DFT (PBEsol) run on AlSiP [R3m, no. 160] finished: theoretical smallest direct gap = 1.782 eV
DFT (PBEsol) run on ZnO2 [Pa-3, no. 205], (110) in-plane biaxial strain of +1%, no out-of-plane cell relaxation finished: theoretical smallest direct gap = 2.300 eV
HISS run on MgGe2O5 [Cmcm] finished: theoretical smallest direct gap = 5.567 eV
optB88-vdW run on LuCuO2 [P63/mmc], -0.5% biaxial strain in the (10-10) plane finished: theoretical smallest direct gap = 2.440 eV
LDA (VWN) run on LiAlSe2 [P-3m1, no. 164], lattice fixed to that of LiAlS2 finished: theoretical smallest direct gap = 2.701 eV [lab value: unstrained LiAlSe2 (Pna21): band gap 3.6 eV (powder, optical band gap)]
DFT (LDA) run on FeAsS [P21/c], at 3 GPa finished: theoretical smallest direct gap = 0.874 eV [lab value: FeAsS (P21/c) at ambient pressure: band gap 0.78 eV]
DFT (LDA) run on θ-Al2O3 finished: theoretical smallest direct gap = 4.978 eV [lab value: Al2O3 (α (sapphire), R-3c): band gap 8.8 eV]
HSE06+D3 run on CuAlTe2 [Pm, no. 6], under 1.5 GPa (remark: doubtful) finished: theoretical smallest direct gap = 1.350 eV [lab value: CuAlTe2 (I-42d) at ambient pressure: band gap 2.06 eV (approximate)]
hybrid DFT (HSE06) run on Sc2Te3 [P21/m] finished: theoretical smallest direct gap = 1.089 eV
DFT (PBEsol) run on Mg3CdTeS3 [R3m], +0.5% uniaxial strain along [11-20] finished: theoretical smallest direct gap = 1.591 eV
DD-r2SCANH run on ZnO, (10-10) plane strained biaxially by +2.4% finished: theoretical smallest direct gap = 3.141 eV [lab value: unstrained ZnO (P63mc): band gap 3.2 eV (300 K)]
evGW0@r2SCAN run on MgSnBr6 [R-3, no. 148] finished: theoretical smallest direct gap = 3.223 eV
hybrid DFT (HSE06) run on LiCuO [I4/mmm, no. 139] finished: theoretical smallest direct gap = 2.993 eV
r2SCANh run on Cd2SiS4 [I-42m, no. 121] finished: theoretical smallest direct gap = 3.703 eV
hybrid DFT (HSE06) run on LaCoPoO6 [P312, no. 149], (0001) in-plane biaxial strain of +4.5%, no out-of-plane cell relaxation finished: theoretical smallest direct gap = 2.725 eV
hybrid DFT (HSE06) run on Ba4Zr3PbO12 [Im-3m, no. 229], -0.8% strain applied along the [111] axis finished: theoretical smallest direct gap = 4.084 eV, energy relative to the unstrained cell = 0.658 meV/atom, uniaxial stress, positive in tension = -1.772 GPa
DFT (LDA) run on PSCl [P3m1, no. 156] finished: theoretical smallest direct gap = 1.222 eV
WC run on anatase TiO2 [I41/amd, no. 141], +1.5% strain along the [110] axis, no transverse cell relaxation finished: theoretical smallest direct gap = 2.338 eV [lab value: unstrained TiO2 (anatase, I41/amd): smallest direct gap 3.98 eV (experiment quoted from earlier work)]
DFT (PBEsol) run on BaPb3O4 [I4mm, no. 107], +1.5% strain applied along the [100] axis finished: theoretical smallest direct gap = 1.904 eV
HISS run on Ga2AlAsSb2 [P3m1, no. 156] finished: theoretical smallest direct gap = 0.320 eV
evGW0@r2SCAN run on Pb3Nb2O8 [R-3m, no. 166], lattice fixed to that of Ba3Nb2O8 finished: theoretical smallest direct gap = 4.409 eV
HSE12s run on ordered CdS0.4Se0.6 [Imm2, no. 44] finished: theoretical smallest direct gap = 1.744 eV
DFT (PBEsol) run on ordered Mg0.5Zn0.5Te [P-4m2, no. 115], +1.2% strain applied along the [001] axis finished: theoretical smallest direct gap = 1.510 eV
DFT (PBEsol) run on ScY2AlN4 [P2/m, no. 10] finished: theoretical smallest direct gap = 0.155 eV
hybrid DFT (HSE06) run on La2S2Te [Immm, no. 71] finished: theoretical smallest direct gap = 3.019 eV
hybrid DFT (HSE06) run on Li4AgCl5 [R3m, no. 160], +2% strain along the [1-100] axis, no transverse cell relaxation finished: theoretical smallest direct gap = 4.202 eV
evGW0@r2SCAN run on YInCu2Te4 [P2/m, no. 10] finished: theoretical smallest direct gap = 0.302 eV
DFT (r2SCAN) run on Bi12SnO20 [I23, no. 197], -3.6% strain applied along the [111] axis finished: theoretical smallest direct gap = 3.211 eV
hybrid DFT (HSE06) run on Sr2CaPbTe4 [P2/m, no. 10], +1.5% strain along the [001] axis, no transverse cell relaxation finished: theoretical smallest direct gap = 2.803 eV, energy relative to the unstrained cell = 1.608 meV/atom, uniaxial stress, positive in tension = 0.951 GPa
HSEsol run on CaF2 [Fm-3m], +3.38% shear strain between [001] and [110] finished: theoretical smallest direct gap = 9.554 eV [lab value: unstrained CaF2 (Fm-3m): smallest direct gap 12.1 eV (far-UV reflectance)]
hybrid DFT (HSE06) run on Y2SnSe4 [C2/m] finished: theoretical smallest direct gap = 1.885 eV
hybrid DFT (HSE06) run on MgCd2Zn2Se5 [Imm2, no. 44] finished: theoretical smallest direct gap = 2.087 eV